Simulation summary

- Cr2MoSe4Te2 (space group P3m1, trigonal): r2SCAN+rVV10 (remark: not the ground state; doubtful) volume 21.7 Å³/atom
- Hf5N8Sc2Zr (space group I4/mmm, tetragonal), at 4 GPa: PBEsol volume 11.2 Å³/atom
- AlCr2N (space group P6_3/mmc, hexagonal): PBEsol volume 10.7 Å³/atom
- HfZrAsP (space group P-6m2): PET-MAD-S 1.6 (machine-learned potential) volume 19.0 Å³/atom
- C5Cr4Ti (space group R-3m, rhombohedral): PBEsol volume 8.6 Å³/atom
- CrCuPd6 (space group P4/mmm, tetragonal): PBEsol (remark: not the ground state) volume 14.0 Å³/atom
- AlC2Hf7N2 (space group Pmm2, orthorhombic), at 12 GPa: PBEsol volume 14.2 Å³/atom
- BaNiO3 (space group P63mc), +2% biaxial strain in the (10-10) plane: r2SCAN volume 13.6 Å³/atom [experimental value: unstrained BaNiO3 (P63mc): volume 13.20 Å³/atom (diffraction)]
- MoPtSi (space group Cmmm, orthorhombic): PBEsol volume 14.4 Å³/atom
- AgLaMgSi2 (space group I-4m2, tetragonal): optB88-vdW volume 20.9 Å³/atom
- FePt (space group Amm2, orthorhombic): r2SCAN volume 14.0 Å³/atom [experimental value: FePt (P4/mmm): volume 13.70 Å³/atom (diffraction)]
- C8H6ClN (space group P-1, triclinic): PET-OMAD-S+D3(BJ) (machine-learned potential) volume 10.7 Å³/atom
- CCuNO (space group P2_1/m, monoclinic), +1.5% biaxial strain in the (001) plane: PET-OMat-S+D3(BJ) (machine-learned potential) volume 13.6 Å³/atom
- Li3N (space group P6/mmm): r2SCAN+D4 volume 10.8 Å³/atom [experimental value: volume 11.36 Å³/atom (diffraction)]
- Cs2I5Sc (space group P4/mmm, tetragonal): PET-OMat-S (machine-learned potential) volume 52.7 Å³/atom
- AgAuCu3In (space group P-3m1, trigonal), P-3m1 order with 0% unlike pairs: r2SCAN volume 15.0 Å³/atom
- H5Na2Sc (space group P4/mmm, tetragonal): r2SCAN volume 16.0 Å³/atom
- CrRb3Te4 (space group I-43m, cubic), -0.5% biaxial strain in the (001) plane: SOGGA volume 38.5 Å³/atom
- B4Mo3V (space group Cmc2_1, orthorhombic), Cmc21 order with 40% unlike pairs: r2SCAN volume 10.0 Å³/atom
- Pb4SSeTe2 (space group Pmmm, orthorhombic): GFN1-xTB (tight binding) volume 27.7 Å³/atom
- Cu3Zr5 (space group P4/mmm, tetragonal): r2SCAN volume 18.8 Å³/atom
- Cu2O5Sr2 (space group Pbam, orthorhombic), +2.4% uniaxial strain along [100]: HSE06 volume 12.5 Å³/atom
- LaPbPd (space group P-6m2, hexagonal): AM05 volume 24.9 Å³/atom
- AsMg2P3Sn2 (space group C2, monoclinic): HSE06 volume 25.6 Å³/atom
- HfTe2 (space group P63mc), +0.8% biaxial strain in the (0001) plane: r2SCAN+D3(BJ) volume 31.6 Å³/atom
- C3Cd2Ta5 (space group R-3m, rhombohedral): r2SCAN volume 14.7 Å³/atom
- CoGe4 (space group P3_121, trigonal): SevenNet-0 (machine-learned potential) volume 16.5 Å³/atom
- MnSb2Sr (space group P4/nmm, tetragonal), -0.75% biaxial strain in the (001) plane: SCAN+rVV10 volume 27.3 Å³/atom
- Cu2GeSb2Sr (space group P-3m1, trigonal), +2% biaxial strain in the (0001) plane: HSE06 volume 23.4 Å³/atom
- GeSSe (space group P4/mbm, tetragonal): SevenNet-l3i5 (machine-learned potential) volume 21.9 Å³/atom
- C4H9NO4Se (space group Pc, monoclinic), at 2 GPa: r2SCAN+D3(BJ) volume 8.8 Å³/atom
- Co5In2Ni (space group R3m, rhombohedral): r2SCAN volume 13.6 Å³/atom